Calculated properties

LiAuNb (#67) was studied in SevenNet-0 (machine-learned potential) (remark: doubtful: it relaxed to a cell whose proportions differ from the given one's by over 8%), where its average volume per atom equals 17.8 A^3/atom.
Within DFT (PBEsol), Hf₂CGe (#160) is found to have an average volume per atom of 15.5 A^3/atom.
Within PET-OMAD-S (machine-learned potential), AlGaSb₂ (#10) is found to have an average volume per atom of 29.3 A^3/atom.
Ga₅In₃Sb₈ (#156) was studied in DFT (PBEsol), where its average volume per atom equals 30.8 A^3/atom.
Within vdW-DF2, VTe2 (P-3m1) is found to have an average volume per atom of 29.8 A^3/atom. Experimentally, VTe2 (C2/m) has a volume of 24.47 Å³/atom (diffraction).
Al2CO (I-42d) was studied in r2SCAN meta-GGA, where its average volume per atom equals 11.1 A^3/atom.
MoTa₂V (#123) was studied in r2SCAN meta-GGA, where its average volume per atom equals 16.2 A^3/atom.
Cs₃H₂F (#69) was studied in SevenNet-l3i5 (machine-learned potential), where its average volume per atom equals 32.2 A^3/atom.
Within HISS+SOC, NiPtLa₂B₂N₂ (#115) is found to have an average volume per atom of 13.5 A^3/atom.
AlInSc₂N₄ (#99) was studied in r2SCAN meta-GGA, where its average volume per atom equals 11.1 A^3/atom.
InNa₂CsCl₆ (#146) was studied in DFT-LDA, where its average volume per atom equals 26.1 A^3/atom.
AgBS2 (C2/c) was studied in r2SCAN+D3(BJ) (remark: doubtful: it relaxed to a cell whose proportions differ from the given one's by over 8%), where its average volume per atom equals 18.4 A^3/atom.
Within HSEsol, copper(I) tetracyanoborate (#215) is found to have an average volume per atom of 15.6 A^3/atom.
Within DFT (PBEsol), Hg₂CdTeSSe (#4) is found to have an average volume per atom of 29.1 A^3/atom.
Within DFT (PBEsol), InSn₃O (#221) (biaxially strained by +1% in the (001) plane) is found to have an average volume per atom of 22.8 A^3/atom.
HfMnBr₆ (#148) was studied in HSE06 hybrid DFT, where its average volume per atom equals 29.7 A^3/atom.
HfAsBi (#129) was studied in DFT (PBEsol), where its average volume per atom equals 23.2 A^3/atom.
Zn₂BeHgS₂Se₂ (#3) was studied in DFT (PBEsol), where its average volume per atom equals 20.7 A^3/atom.
Ga4SiO4 (I-4) was studied in DFT (PBEsol), where its average volume per atom equals 15.6 A^3/atom.
Pd₂Nb₅Hf (#71) was studied in DFT (PBEsol), where its average volume per atom equals 17.1 A^3/atom.
Within DFT (PBEsol), Lu₄CS₂ (#65) is found to have an average volume per atom of 19.9 A^3/atom.
Within vdW-DF3-opt1, β-lead dioxide is found to have an average volume per atom of 14.4 A^3/atom. Experimentally, PbO2 (P42/mnm) has a volume of 13.88 Å³/atom (diffraction).
Within DFT (PBEsol), Au₄V (#139) (biaxially strained by -1.5% in the (001) plane) is found to have an average volume per atom of 16.1 A^3/atom.
Sn₄CuPd₂ (#166) (pressurized to 4 GPa) was studied in r2SCAN meta-GGA, where its average volume per atom equals 20.0 A^3/atom.
Within DFT (PBEsol), ZnAg3 (Pm-3m) is found to have an average volume per atom of 16.0 A^3/atom.
Ga₂Sc (#63) was studied in DFT (PBEsol), where its average volume per atom equals 17.8 A^3/atom. Experiment gives Ga2Sc (Imma) a volume of 18.06 Å³/atom (diffraction).
Within DFT (PBEsol), Ba₂N₂Br (#15) is found to have an average volume per atom of 23.9 A^3/atom.
Within SevenNet-l3i5 (machine-learned potential), SrTa2S5O (Cm) (-1% uniaxial strain along [001]) is found to have an average volume per atom of 22.6 A^3/atom.
Within HSEsol, Zn₂MgGe₃As₆ (#5) is found to have an average volume per atom of 22.7 A^3/atom.
Within r2SCAN meta-GGA, Pb3CdSe2Te2 (R3m) is found to have an average volume per atom of 39.2 A^3/atom.
Within r2SCAN meta-GGA, Mo₂YSi₂C (#123) is found to have an average volume per atom of 15.6 A^3/atom.
Zn₃HgSe₂Te₂ (#156) (-1.5% [112̄0] uniaxial strain) was studied in BLYP, where its average volume per atom equals 30.1 A^3/atom.